First-principles data

DFT (LDA) predicts that AlSiGe2C3N (Pm, no. 6) (remark: doubtful: it includes the strain energy of another functional's geometry) has a ΔHf of -0.21 eV per atom.

HLE17 gives CdAs2 (I4122) (remark: doubtful) a hole effective mass (harmonic mean over directions) of 0.287 mₑ. In the lab, CdAs2 (I4122) shows a hole mass of 0.346 m_e (tetragonal, single crystal, transverse, cyclotron resonance).

DFT-PBEsol predicts that ordered Mg0.25Zn0.75Pd (P4/mmm, no. 123) has a DOS near EF (about ±0.2 eV) of 0.212 states/eV per atom, a G_VRH of 65.39 GPa, an E_Hill of 171.2 GPa, a C11 of 222.2 GPa, a C12 of 105.4 GPa and a C13 of 126.5 GPa.

MACE-MPA-0 (machine-learned potential) gives Nb2TaVGe2 (Immm, no. 71) a ΔHf of -0.41 eV per atom.

PBEsol+U gives KCrS2O8 (P-3) a theoretical electronic band gap of 2.88 eV.

DFT-r2SCAN predicts that Ba3CaLa2N4 (Pm) has an a-axis lattice constant of 6.605 Å, a b-axis length of 3.804 Å, a unit-cell parameter c of 10.70 Å, a density of 4.959 g/cm3, a ⟨dNN⟩ of 2.597 Å and an angle β between the conventional lattice vectors a and c of 101.7 deg.

B3LYP predicts that ordered Cd0.5Hg0.5S (P21, no. 4) has a theoretical electronic band gap of 1.53 eV.

DFT-PBEsol gives In2Ga3N2Sb3 (R3m) a theoretical electronic band gap of 0.00 eV.

MS2 gives VTiTaSi3 (Imm2, no. 44) a DOS near EF (about ±0.2 eV) of 0.664 states/eV per atom.

DFT-r2SCAN predicts that WV3C2N2 (P-6m2) has a DOS near EF (about ±0.2 eV) of 0.466 states/eV per atom, a spin polarization near the Fermi level of -14.09 % and a maximum atom-resolved spin moment of 0.838 μB.

DFT-r2SCAN predicts that SrPbLa2CoTe2O12 (R3) has a volume per atom of 13.2 Å³ per atom.

DFT-PBEsol predicts that chalcopyrite CuInS2 (I-42d) (+3% uniaxial strain along [100]) has a theoretical electronic band gap of 0.00 eV. In experiments on unstrained CuInS2 (chalcopyrite, I-42d), the band gap is 1.53 eV (300 K).

PBEsol+DMFT gives Cu3TeF8 (C222, no. 21) a maximum long-time d-shell magnetic moment in the paramagnetic phase of 0.000 μB, a largest instantaneous d-electron local moment of 0.082 μB and a m*/m_band of 1.000.

r²SCAN+D3(BJ) gives Ca6SO2Br6 (P-31m, no. 162) a density of 3.515 g/cm3, a ⟨dNN⟩ of 2.662 Å, an a-axis lattice constant of 6.711 Å, a unit-cell parameter c of 9.494 Å and a ⟨dNN⟩ (Br site, 3-fold coordination) of 2.830 Å.

r²SCAN+D4 gives CB4Cl6O (R3m) (at 1 GPa) (remark: doubtful) an electron band mass of 1.95 mₑ.

DFT-HSE06 gives 2H-CuAlO2 (P63/mmc) a volume per atom of 10.0 Å³ per atom. Experimentally, it has a volume of 9.99 Å³/atom (diffraction).